CrZrF6 [Fm-3m] by GGA-PBEsol -> magnetic moment per atom 0.50 Bohr magnetons per atom
LiZr4N4Cl4 [#166], under biaxial strain of -0.75% in the (0001) plane by PBE+D3(BJ) -> strain component in the direction normal to (0001) 0.517 %
β-CuSe by PBE+D3(BJ) -> average DOS within approximately ±0.4 eV of the Fermi level 0.365 states/eV per atom, relative energy vs. the P63/mmc polymorph -13.19 meV/atom
GeSi5N8 [#216] by GGA-PBEsol -> computed energy band gap 3.41 eV
MnIr2NiAl4 [#65] by GGA-PBEsol -> ρ_calc 9.863 g/cc, average nearest-neighbor distance ⟨dNN⟩ 2.518 Å, lattice parameter along the a axis 5.860 Å, cell length b 11.77 Å, unit-cell parameter c 5.916 Å, mean bond length between the Ir site and its 8 nearest neighbours 2.572 Å
GeHfN2 [#166] by GGA-PBE (remark: doubtful: the gap is so narrow that the bands may be inverted) -> hole conductivity effective mass (directional harmonic mean) 0.248 m_0
InAlPAs [#156], under biaxial strain of -1% in the (0001) plane by GFN1-xTB (tight binding) -> min. optical phonon freq. at Γ (imag. as negative) 11.86 cm^-1
ScInGa2O6 [R3], +0.75% biaxial strain in the (0001) plane by GGA-PBE -> strain component in the direction normal to (0001) -0.605 %
CuGaSeTe [#9], under biaxial strain of -1% in the (100) plane by GGA-PBE -> computed energy band gap 0.16 eV [experiment: CuGaSeTe (I-42d): band gap 1.5 eV (film, optical transmittance and reflectance)]
Pb5Ge11 [#156], lattice parameters set to Sn5Ge11 values by WC -> average DOS within approximately ±0.4 eV of the Fermi level 0.213 states/eV per atom
PtSSe [#2] by r²SCAN+rVV10 -> average DOS within approximately ±0.4 eV of the Fermi level 0.148 states/eV per atom
ZrAsBr, two-dimensional structure, +2.4% in-plane uniaxial strain perpendicular to the shortest lattice vector, other dimensions fixed by LDA -> average nearest-neighbor distance ⟨dNN⟩ 2.659 Å, vertical distance between the top and bottom atoms 3.179 Å, minimum first-shell distance around Zr 2.575 Å, longest Zr–neighbour distance in the first coordination sphere 2.859 Å
Cr3P [#121] by PET-OMat-S (machine-learned potential) -> Hill-averaged shear modulus GH 98.11 GPa, Young's modulus E in the Hill approximation 256.5 GPa, c11 319.7 GPa, c12 204.7 GPa, c13 144.7 GPa, c33 368.6 GPa
Mg3N2O8 [#14], -2% strain applied along the [001] axis by GGA-PBE -> hole conductivity effective mass (directional harmonic mean) 6.189 m_0, energy difference ΔE with respect to the unstrained lattice 1.840 meV/atom, applied uniaxial stress (σ > 0 for tension) -2.336 GPa
HfZrS4, two-dimensional structure, +2.4% uniaxial strain along the shortest lattice vector by HSE06@PBE -> CBM depth below vacuum 4.78 eV
Al2CS [#156] by PW91 -> computed energy band gap 1.63 eV